- Ti2Mo3S10 (Cm): r2SCAN meta-GGA volume 19 Å^3/atom
- BaGeP2S6 (No. 4): r2SCAN meta-GGA magnetization M 0.0 Bohr magnetons per atom
- Zn3Sr3As4 (No. 220): r²SCAN+rVV10 ρ_calc 5.57 g/cc, energy above the convex hull of competing phases 200 meV/atom, atomisation energy per atom 3.10 eV per atom
- Ca2NbON2 (P-3m1): r²SCAN+rVV10 magnetization M 0.0 Bohr magnetons per atom
- Rh6ThLu (No. 225): DFT (PBEsol) formation energy per atom -0.6 eV per atom
- AuBiBr6 (No. 2): r²SCAN+rVV10 volume 33 Å^3/atom
- CsF5 (Imm2): r2SCAN meta-GGA ρ_calc 3.53 g/cc, energy above the convex hull of competing phases 20 meV/atom, atomisation energy per atom 1.89 eV per atom
- ordered Ba0.5Ca0.5O (No. 166): r2SCAN meta-GGA electron effective mass m* 0.55 m_e
- B1 lithium hydride: vdW-DF-cx volume 8 Å^3/atom; vs experiment: volume 8.16 Å³/atom (diffraction)
- Rh2BaB2 (No. 139): r2SCAN meta-GGA bandwidth of hyperbolic dispersion 0.00 eV, C* 4, lightness in CIE L*a*b* colour space 68, a* value -3, CIE b* 2, lowest plasma energy Ep over electric-field directions 2.38 eV
- Fe4CaSb12 skutterudite: r2SCAN meta-GGA maximum on-site magnetic moment 1.45 μB, μ0M 0.00 T, abs((N_↑ − N_↓)/(N_↑ + N_↓)) at EF 0.0 %, energy of the lowest non-ferromagnetic order relative to the ferromagnetic state -46 meV per magnetic atom
- TaO2I (No. 63): r²SCAN+D4 DOS effective mass of electrons mde 1.22 m_e, minimum energy separation to the next conduction band for states near the CBM 0.31 eV, minimum directional electron effective mass 0.27 m_e, energy separation to the next conduction band at the CBM 0.39 eV, density of states effective mass of holes mdh 1.79 m_e, minimum splitting between the top two valence bands near the VBM 0.00 eV
- SrCa2O6 (No. 139): r²SCAN, of the electrons alone, at long wavelengths refraction index 1.782, n_max − n_min 0.066
- AgWO3(OH)·H2O (P21): HSE06 hybrid DFT calculated smallest direct gap 3.39 eV
- NbPtLi2O2 (No. 187): DFT (PBEsol) formation energy per atom -1.8 eV per atom
- LiPd2Sn (Fm-3m): phonons alone in r²SCAN, at 300 K electron λ_mfp (300 K, r2SCAN) 11.2 nm
- NbHf2Sb (No. 82): r2SCAN meta-GGA magnetization M 0.0 Bohr magnetons per atom
- tetragonal dicopper sulfide: a learned potential, quasi-harmonic to first order, on a structure that the potential relaxed and DFT didn't orientationally averaged coefficient of linear thermal expansion α at 300 K from a machine-learned interatomic potential 20.2 ppm/°C, mean Grüneisen constant at 300 K using a machine-learned force field 2.18, constant-volume temperature derivative of pressure at 300 K from a machine-learned force field 5.68 MPa/K, linear thermal expansion coefficient along the a axis at 300 K from a machine-learning potential -8.6 ppm/°C, MLIP-predicted axial thermal expansion coefficient αb at 300 K -8.6 ppm/°C, axial thermal expansivity (1/c)(dc/dT) at 300 K from an ML potential 77.9 ppm/°C
- Ga3Y5 (No. 193): r2SCAN meta-GGA volume 27 Å^3/atom; vs experiment: Ga3Y5 (P4/ncc): volume 25.85 Å³/atom (diffraction)
- PdLi2Ge (No. 216): DFT (PBEsol) formation energy per atom -0.6 eV per atom
- YTlSe2 (No. 160): r2SCAN meta-GGA formation energy per atom -1.6 eV per atom
- Ag2Mg2La (No. 139): r2SCAN meta-GGA ρ_calc 5.60 g/cc, energy above the convex hull of competing phases 19 meV/atom, atomisation energy per atom 2.85 eV per atom, density of states at the Fermi level 0.73 per eV per atom
- Ga3Pt2Dy (No. 191): r2SCAN meta-GGA (remark: 4f moments left out) magnetization M 0.0 Bohr magnetons per atom
- CoAlV2O8 (P2): r2SCAN meta-GGA magnetization M 0.0 Bohr magnetons per atom
- LiS4Cl (No. 5): r²SCAN+rVV10 volume 27 Å^3/atom
- bismuth thiobromide (No. 129): r²SCAN+rVV10 magnetization M 0.0 Bohr magnetons per atom
- Al7LiSi2N10 (No. 4): r2SCAN meta-GGA volume 10 Å^3/atom
- RbScSe2O6 (No. 186): r2SCAN meta-GGA volume 17 Å^3/atom; vs experiment: volume 16.57 Å³/atom (298 K, diffraction)
- Nb2Se (No. 129): r²SCAN, from the optical spectrum intraband plasma energy ħω_p 2.91 eV
- AgK2Sb (No. 63): a calculation of effective masses (r²SCAN on HSE06's structure, without spin-orbit coupling) average effective mass of holes 1.86 m_e, DOS effective mass of electrons mde 0.53 m_e, minimum directional electron effective mass 0.21 m_e, effective electron mass mn* in the direction of largest mass 0.98 m_e, energy separation to the next conduction band at the CBM 0.22 eV, density of states effective mass of holes mdh 1.73 m_e
- Cu6BaP2 (No. 123): r²SCAN+rVV10, from the Fermi surface mean intraband plasma frequency 4.49 eV
- Hg3Rb2S4 (No. 72): r²SCAN+rVV10 with independent particles and HSE06's gap ion-clamped dielectric constant within the independent-particle approximation (IPA) 5.24, Abbe number 11.6, spread in the absorption edge across light polarizations 0.26 eV, theoretical maximum solar cell efficiency for a film 500 nm thick 4.9 %, abs. coeff. (589 nm) 0.00 per μm